Within PBE0, K2SO4 in Pnma is found to have a calculated VBM–CBM gap of 7.92 eV.
cubic ferrous chromite (FeCr2O4) in Fd-3m, #227 was studied in vdW-DF-cx, where its lattice constant a equals 8.289 Å. Experiment gives it a = 8.35 Å (chromite, spinel).
Within RPBE, rocksalt caesium fluoride in Fm-3m, #225 is found to have a bulk modulus of 15 GPa. Experiment gives it a bulk modulus of 25 GPa.
Heusler Rh2MnGe in Fm-3m was studied in LDA, where its enthalpy of formation equals -0.34 eV atom⁻¹.
monoclinic AuTeI in P21/c, #14 (lattice parameters and atomic positions from r2SCAN+rVV10) was studied in LC-ωPBE, where its calculated VBM–CBM gap equals 5.15 eV. In the lab, AuTeI (P21/c) shows an optical gap of 0.9 eV (approximate value, spectral reflectance).
hexagonal chromium disilicide was studied in PET-OMATPES (a learned potential that was trained on r²SCAN), at its own relaxed structure and not DFT's, where its atomic volume equals 11.6 Å³ per atom. In the lab, CrSi2 (P6222) shows a volume of 12.02 Å³/atom (diffraction).
rock-salt YbSe in Fm-3m was studied in vdW-DF3-opt2, where its atomic volume equals 24.1 Å³ per atom. Experiment gives it a volume of 26.09 Å³/atom (diffraction).
Within r²SCAN+rVV10, antifluorite diberyllium boride in Fm-3m, #225 is found to have a second-order elastic constant C33 of 271 GPa, a second-order elastic constant C44 of 143 GPa and a second-order elastic constant C66 of 143 GPa.